Formula; Symmetry; Case; Method; Volume [Å³/atom]; experiment
triclinic Nb5Cu4Rb11Te20; P1, no. 1; -; r²SCAN+rVV10; 38.2; -
NiB36N36; P3m1; -; r²SCAN+rVV10; 8.9; -
trigonal aluminum niobate; P3_121, no. 152; ISPIN = 1; r2SCAN meta-GGA; 18.1; -
monoclinic MnCoSr2Si2O10; P2_1, no. 4; -; r2SCAN meta-GGA; 11.6; -
monoclinic CuTl3Br6; P2_1/c, no. 14; -; r²SCAN+U+rVV10; 29.3; -
trigonal Ti2HfCN2; P3m1, no. 156; -; r2SCAN meta-GGA; 10.5; -
rhombohedral Sc12KS16; R-3m, no. 166; -; r²SCAN+rVV10; 22.1; -
orthorhombic Cu2BaSe2; Pnma, no. 62; -; r2SCAN meta-GGA; 21.7; volume = 21.78 Å³/atom (diffraction)
tetragonal C2O5F2; P4_12_12, no. 92; -; r²SCAN+rVV10; 11.8; -
triclinic Rh2Ni17O20; P-1, no. 2; -; r2SCAN meta-GGA; 9.3; -
tetragonal lead(IV) sulfide; I4/mcm, no. 140; -; r2SCAN meta-GGA; 23.8; -
hexagonal ScLi3Cl6; P6_3/mcm, no. 193; -; r²SCAN+rVV10; 20.2; -
monoclinic TiHfMg2N4; P2/m, no. 10; -; r²SCAN+rVV10; 10.4; -
orthorhombic MgBaH3Cl; Pnma, no. 62; -; r²SCAN0; 18.2; -
TiO(OH)2; P21/c; -; r2SCAN meta-GGA; 9.8; -
tetragonal Au2ZnO4; I4_1/amd, no. 141; -; r2SCAN meta-GGA; 14.2; -
tetragonal AlCuLi2P2; P-4m2, no. 115; -; HSE06 hybrid DFT; 14.9; -
monoclinic Mo7Mg3O24; Pc, no. 7; -; r²SCAN+U; 17.2; -
tetragonal HgOsTa2; P4/nmm, no. 129; -; r2SCAN meta-GGA; 17.8; -
cubic Zn3Ni8GeSi12; F-43m, no. 216; -; r2SCAN meta-GGA; 13.3; -
monoclinic iron monosilicide; C2/m, no. 12; -; r2SCAN meta-GGA; 12.2; -
trigonal PdYTe2; P-3m1, no. 164; -; r²SCAN+rVV10; 28.5; -
hexagonal Ca5Sb3; P6_3/mcm, no. 193; -; r2SCAN meta-GGA; 31.0; volume = 31.02 Å³/atom (diffraction)
tetragonal SnBa3Te5; I4/mcm, no. 140; -; r²SCAN+rVV10; 38.1; -
rhombohedral thorium pyrophosphate; R-3, no. 148; -; r2SCAN meta-GGA; 17.4; -
orthorhombic V6NbMg13F40; Pmmm, no. 47; -; r²SCAN+U; 11.6; -
cubic TiNa8Sb4; Fd-3m, no. 227; -; r²SCANh; 29.8; -
tetragonal NiScBC; P4/nmm, no. 129; -; r2SCAN meta-GGA; 10.6; -
WC-type MoN; P-6m2; -; DFT (PBEsol); 9.9; MoN (P63mc): volume = 10.01 Å³/atom (diffraction)
TlScSiSeS3; P21; -; r2SCAN meta-GGA; 23.9; -
orthorhombic PtNiCs4As4; Amm2, no. 38; -; r2SCAN meta-GGA; 33.4; -
trigonal Hf3HgB4Bi; P3m1, no. 156; -; r2SCAN meta-GGA; 14.6; -